First-principles data

With hybrid DFT (HSE06), we obtain for the cesium silver aluminum fluoride CsAgAlF6 (space group C2) a lowest optical phonon at the zone centre (negative if imaginary) of -42.60 cm⁻¹.
Calculations on the cobalt germanide CoGe2 (space group Fm-3m) (with the lattice vectors of CoSi2) with DFT (r2SCAN) yield a lowest optical phonon at the zone centre (negative if imaginary) of 254.4 cm⁻¹.
With PET-MAD-S 1.6 (machine-learned potential), we obtain for the indium gallium aluminum arsenide In3Ga2AlAs6 (space group P3m1) a lowest optical phonon at the zone centre (negative if imaginary) of 32.05 cm⁻¹, a mean lattice thermal conductivity at 300 K of 15.34 W/(m K), a lattice thermal conductivity across the c axis at 300 K of 17.29 W/(m K), a lattice thermal conductivity along the c axis at 300 K of 11.44 W/(m K) and a mean lattice thermal conductivity at 300 K with a single isotope of each element of 15.45 W/(m K).
With DFT (r2SCAN), we obtain for base-centered orthorhombic (BCO) NiTi a lowest optical phonon at the zone centre (negative if imaginary) of 155.1 cm⁻¹.
With DFT-PBEsol, we obtain for the barium sulfide BaS3 (space group P-42_1m) a lowest optical phonon at the zone centre (negative if imaginary) of 77.54 cm⁻¹, a mean electronic relative permittivity of 6.738 and a long-wavelength refractive index (mean over directions) of 2.596.
With PET-MAD-S 1.6 (machine-learned potential), we obtain for the barium strontium zinc fluoride BaSrZnF6 (space group Imm2) a lowest optical phonon at the zone centre (negative if imaginary) of -146.1 cm⁻¹.
Calculations on the Rb-Pt compound Rb2Pt (space group Fm-3m) with DFT-PBEsol yield a lowest optical phonon at the zone centre (negative if imaginary) of 68.65 cm⁻¹, a mean electronic relative permittivity of 4.915, a mean lattice thermal conductivity at 300 K of 1.349 W/(m K), a mean lattice thermal conductivity at 300 K with a single isotope of each element of 1.353 W/(m K), a long-wavelength refractive index (mean over directions) of 2.217 and a birefringence (extraordinary less ordinary index) of 0.000.
Calculations on the silver indium iodide AgInI4 (space group I-4) (pressurized to 3 GPa) with HISS+SOC yield a lowest optical phonon at the zone centre (negative if imaginary) of 38.69 cm⁻¹.
Calculations on D022 NbAl3 (space group I4/mmm) (-2.4% (110) biaxial strain, out-of-plane dimension fixed) with DFT (r2SCAN) yield a lowest optical phonon at the zone centre (negative if imaginary) of 189.7 cm⁻¹.
Calculations on GaAl2BAs4 (space group P3m1) (on the lattice of GaAl2BP4) with hybrid DFT (HSE06) yield a lowest optical phonon at the zone centre (negative if imaginary) of 37.05 cm⁻¹.
With DFT (r2SCAN), we obtain for the Ag-Cu-In compound Ag2CuIn (space group I4/mmm) a lowest optical phonon at the zone centre (negative if imaginary) of 81.12 cm⁻¹.
Calculations on SiAsS (space group P-1) (+2.4% strain applied along the [100] axis) with DFT (LDA) (remark: doubtful: it relaxed to a cell whose proportions differ from the given one's by over 8%) yield a lowest optical phonon at the zone centre (negative if imaginary) of 107.0 cm⁻¹.
Calculations on the Ba-Sr-Zn compound BaSr2Zn (space group P4mm) with PET-OMAD-S (machine-learned potential) yield a lowest optical phonon at the zone centre (negative if imaginary) of 49.04 cm⁻¹.
Calculations on the sodium indium gallium hydride Na2InGaH4 (space group Amm2) (+1.6% strain applied along the [001] axis) with DFT (r2SCAN) yield a lowest optical phonon at the zone centre (negative if imaginary) of -44.92 cm⁻¹.
With DFT-PBEsol, we obtain for Cu3PS4 (space group P-43m) (on the lattice of Cu3PSe4) a lowest optical phonon at the zone centre (negative if imaginary) of 61.11 cm⁻¹.
With DFT-PBEsol, we obtain for AlBAs2 (space group P-4m2) (+1% biaxial strain in the (001) plane) a lowest optical phonon at the zone centre (negative if imaginary) of 117.4 cm⁻¹, a mean lattice thermal conductivity at 300 K of 71.86 W/(m K), a lattice thermal conductivity across the c axis at 300 K of 76.72 W/(m K), a lattice thermal conductivity along the c axis at 300 K of 62.15 W/(m K) and a mean lattice thermal conductivity at 300 K with a single isotope of each element of 72.93 W/(m K).
With SevenNet-l3i5 (machine-learned potential), we obtain for RbKNaTiOF5 (space group Imm2) a lowest optical phonon at the zone centre (negative if imaginary) of 28.60 cm⁻¹.
Calculations on infinite-layer LaNiO2 ((100) biaxial strain, ε = -1%) with hybrid DFT (HSE06) (remark: doubtful) yield a lowest optical phonon at the zone centre (negative if imaginary) of -134.9 cm⁻¹.
With DFT (r2SCAN), we obtain for the Ti-V-Bi compound Ti2VBi (space group P4/mmm) a lowest optical phonon at the zone centre (negative if imaginary) of 135.9 cm⁻¹.
Calculations on ZrSn2S2Se4 (space group P3m1) (-2.4% strain applied along the [0001] axis) with r²SCAN+D3(BJ) yield a lowest optical phonon at the zone centre (negative if imaginary) of 23.48 cm⁻¹.
With DFT-PBEsol, we obtain for WC-type ZrS ((10-10) biaxial strain, ε = +2%) a lowest optical phonon at the zone centre (negative if imaginary) of 294.2 cm⁻¹.
Calculations on ordered In0.5Ga0.5Bi (space group P-4m2) with DFT-PBEsol (remark: metallic, and in good metals electrons carry most of the heat; the lattice part leaves out scattering by electrons, so may be too high) yield a lowest optical phonon at the zone centre (negative if imaginary) of 22.60 cm⁻¹, a mean lattice thermal conductivity at 300 K of 4.345 W/(m K), a lattice thermal conductivity across the c axis at 300 K of 4.340 W/(m K), a lattice thermal conductivity along the c axis at 300 K of 4.354 W/(m K) and a mean lattice thermal conductivity at 300 K with a single isotope of each element of 4.352 W/(m K).
Calculations on the strontium palladium chloride SrPdCl6 (space group R-3) with DFT (r2SCAN) yield a lowest optical phonon at the zone centre (negative if imaginary) of 79.20 cm⁻¹, a mean electronic relative permittivity of 4.315 and a long-wavelength refractive index (mean over directions) of 2.077.
With hybrid DFT (HSE06), we obtain for Mg3STe2 (space group P-3m1) a lowest optical phonon at the zone centre (negative if imaginary) of 66.03 cm⁻¹.
Calculations on CdSnZn2Te4 (space group I-4) (+1.5% uniaxial strain along [001], other dimensions held) with hybrid DFT (HSE06) yield a lowest optical phonon at the zone centre (negative if imaginary) of 33.78 cm⁻¹.
Calculations on the potassium yttrium sulfide KYS2 (space group P-3m1) with DFT-PBEsol yield a lowest optical phonon at the zone centre (negative if imaginary) of 82.52 cm⁻¹, a mean electronic relative permittivity of 4.934, a long-wavelength refractive index (mean over directions) of 2.221 and a birefringence (extraordinary less ordinary index) of -0.285.
Calculations on the sodium silver antimonide Na3Ag3Sb2 (space group R-3m) with hybrid DFT (HSE06) yield a lowest optical phonon at the zone centre (negative if imaginary) of 40.99 cm⁻¹.
With DFT-PBEsol, we obtain for w-BN (space group P63mc) (+1.12% shear strain between [1-100] and [11-20]) a lowest optical phonon at the zone centre (negative if imaginary) of 468.0 cm⁻¹, a mean electronic relative permittivity of 4.646 and a long-wavelength refractive index (mean over directions) of 2.155. Measurements on unstrained BN (F-43m) find an electronic permittivity of 4.46. Measurements on unstrained BN (phase not stated) find a refractive index of 2.117 (at 589 nm, cation coordination 4, mean if anisotropic).
Calculations on cubic antiperovskite Ca3GeO (space group Pm-3m) (+0.75% uniaxial strain along [001]) with BEEF-vdW yield a lowest optical phonon at the zone centre (negative if imaginary) of 82.20 cm⁻¹.
Calculations on CdZn3S3Te (space group Cm) with DFT-PBEsol yield a lowest optical phonon at the zone centre (negative if imaginary) of 25.73 cm⁻¹.
Calculations on ScAu2NiB (space group P4/mmm) with DFT-PBEsol yield a lowest optical phonon at the zone centre (negative if imaginary) of -99.76 cm⁻¹.
Calculations on the iridium germanide IrGe2 (space group P6/mmm) with DFT-PBEsol yield a lowest optical phonon at the zone centre (negative if imaginary) of -103.8 cm⁻¹.